Calculated properties

Q: What does r2SCAN+rVV10 give for InTlCs2I6 (Fm-3m, No. 225)?
A: The G is 6 GPa and the modulus of elasticity is 17 GPa.

Task: estimate the PBEsol result for the Tl3Sr5(0 0 1) surface (I4/mcm, No. 140).
Answer: E_vac − EF 2.9 eV

Q: What does r2SCAN+rVV10 give for Pr2NCl3 (Ibam, No. 72)?
A: The average volume per atom is 24 Å³/atom.

When CaLi2GeO4 (I-42m) is measured, the volume is 10.89 Å³/atom (diffraction).
Q: What does r2SCAN+rVV10 give for CaLi2GeO4 (I-42m, No. 121)?
A: The average volume per atom is 11 Å³/atom.

Q: What does r²SCAN give for the Ba3O2Br(1 1 -1) surface (P21/m, No. 11)?
A: The E_vac − EF is 2.0 eV.

Q: What does r²SCAN give for SrLi11 (I41/amd, No. 141)?
A: The average volume per atom is 24 Å³/atom.

When Na2Si2O5 (P21/c) is measured, the volume is 12.80 Å³/atom (diffraction).
Task: estimate the r²SCAN result for Na2Si2O5 (Pbcn, No. 60).
Answer: average volume per atom 14 Å³/atom

Task: estimate the G₀W₀@r2SCAN result for Ca3Al2O6 (R-3m).
Answer: calculated lowest direct energy gap at the G0W0 level including spin–orbit interaction 5.86 eV and calculated ΔEg (direct minus fundamental, SOC-corrected G0W0) 0.07 eV

Q: What does DD-r2SCANH with spin-orbit coupling give for ZrHfSeS5 (Pm, No. 6)?
A: The energy by which the lowest direct gap exceeds the band gap with the DD-r2SCANH functional is 0.10 eV.

Task: estimate the r²SCAN result for the AlCoFe6(13-41) surface (R-3m, No. 166).
Answer: surface energy per unit area 2.5 J/m²

Task: estimate the DD-r2SCANH with spin-orbit coupling result for Bi10Mo3O24 (C2).
Answer: energy by which the lowest direct gap exceeds the band gap with the DD-r2SCANH functional 0.03 eV

Experimentally, RuTa (P4/mmm) has a density of 14.83 g/cm³ (L1_0).
Task: estimate the r²SCAN result for tetragonal RuTa.
Answer: ρ_calc 14.91 g/cm³, energy relative to the most stable decomposition products 77 meV atom⁻¹, cohesion energy 7.45 eV per atom and Fermi-level density of states 0.92 per eV per atom

Q: What does r²SCAN give for the GaZnZr6(2 1 0) surface (Pm-3, No. 200)?
A: The E_vac − EF is 3.7 eV.

Task: estimate the r2SCAN+rVV10 result for ZnVZr (I4/mmm, No. 139).
Answer: ρ_calc 6.63 g/cm³, energy relative to the most stable decomposition products 132 meV atom⁻¹, cohesion energy 4.28 eV per atom and Fermi-level density of states 0.83 per eV per atom

Q: What does DD-r2SCANH with spin-orbit coupling give for zinc blende AlSb?
A: The energy by which the lowest direct gap exceeds the band gap with the DD-r2SCANH functional is 0.65 eV.

Task: estimate the r2SCAN+rVV10 result for BiSc3S6 (P21/m).
Answer: average volume per atom 21 Å³/atom

Task: estimate the an optimally tuned hybrid (PBE-based, with a spin-orbit correction) result for GaAgTeS (Cc, No. 9).
Answer: calculated lowest direct band gap minus fundamental band gap from the optimally tuned hybrid 0.00 eV

Q: What does evGW0 give for SnTiS3 (Pnma, No. 62)?
A: The calculated Eg is 1.1 eV.

Q: What does r2SCAN+rVV10 give for the (021) surface of ZrV2C (Cmmm)?
A: The E_vac − EF is 4.0 eV.

Q: What does r²SCAN give for Sc2SbTe (P63/mmc, No. 194)?
A: The ρ_calc is 5.51 g/cm³, the energy relative to the most stable decomposition products is -13 meV atom⁻¹, the cohesion energy is 4.49 eV per atom and the Fermi-level density of states is 0.63 per eV per atom.

Q: What does r2SCAN+rVV10 give for OsIn15Ag16Te24Se8 (P1, No. 1) (remark: the magnetic order is undecided)?
A: The magnetization M is 0.0 μB/atom.

Task: estimate the HSEsol result for Pb7PdGa16Te16Se16 (P1).
Answer: heat of formation -0.5 eV per atom

Task: estimate the r2SCAN+rVV10 result for the (201) surface of Rb2SbBr5 (Pnma).
Answer: surface energy per unit area 0.2 J/m²

Task: estimate the r2SCAN+U result for CuCaF4 (I4/mcm, No. 140).
Answer: heat of formation -3.1 eV per atom

Task: estimate the r²SCAN result for Nb2ZrN (P4/nmm, No. 129).
Answer: average volume per atom 15 Å³/atom

Q: What does r²SCAN give for HgIr2Tb2 (C2/c, No. 15)?
A: The heat of formation is -0.8 eV per atom.

Q: What does PBEsol give for La3NiIr2 (Pnma)?
A: The magnetization M is 0.0 μB/atom.

Q: What does r2SCAN+rVV10 give for HgPm4Se3 (I4/mmm, No. 139) (remark: 92% if the elements aren't told apart)?
A: The fraction of the Wulff shape covered by the predominant {hkl} family is 63 %.

Q: What does r²SCAN give for Ta2Zn4O9 (P-3c1, No. 165)?
A: The average volume per atom is 11 Å³/atom.

Task: estimate the r²SCAN result for the (10-2) surface of δ′-SrSiO3 (P21/c).
Answer: surface energy per unit area 0.9 J/m²

Q: What does r²SCAN give for Sn4In2NiLu2 (Cmmm, No. 65)?
A: The magnetization M is 0.0 μB/atom.

Q: What does r²SCAN give for double perovskite EuSr2SbO6?
A: The G is 65 GPa and the modulus of elasticity is 169 GPa.